orthorhombic Mo2AlRh intermetallic (No. 65) by HSE06 hybrid DFT (remark: without LO-TO splitting) => highest optical phonon frequency at Γ 359 cm⁻¹
tetragonal SrMgAg5 intermetallic (No. 119), -0.75% uniaxial deformation along [001] by PET-OMAD-S (machine-learned potential) (remark: without LO-TO splitting) => highest optical phonon frequency at Γ 283 cm⁻¹
PbMg4Te2Se3 (Cm) by PET-MAD-S 1.6 (machine-learned potential) (remark: without LO-TO splitting) => highest optical phonon frequency at Γ 299 cm⁻¹
trigonal MgLaPt2Al2 intermetallic (No. 164) by DFT (PBEsol) (remark: without LO-TO splitting) => highest optical phonon frequency at Γ 337 cm⁻¹
MgHfIr2 (Fm-3m) by r2SCAN meta-GGA (remark: without LO-TO splitting) => highest optical phonon frequency at Γ 311 cm⁻¹
La2PtAl3 (R-3m), at 2 GPa by PET-MAD-S 1.6 (machine-learned potential) (remark: without LO-TO splitting) => highest optical phonon frequency at Γ 309 cm⁻¹
cinnabar-type CdTe (No. 152) by SOGGA (remark: without LO-TO splitting) => highest optical phonon frequency at Γ 175 cm⁻¹; vs experiment: CdTe (F-43m): highest zone-centre phonon = 141 cm⁻¹ (Raman scattering)
BaPdSnSi2 (I4mm), +4.5% shear strain between [001] and [110] by DFT (PBEsol) (remark: without LO-TO splitting) => highest optical phonon frequency at Γ 282 cm⁻¹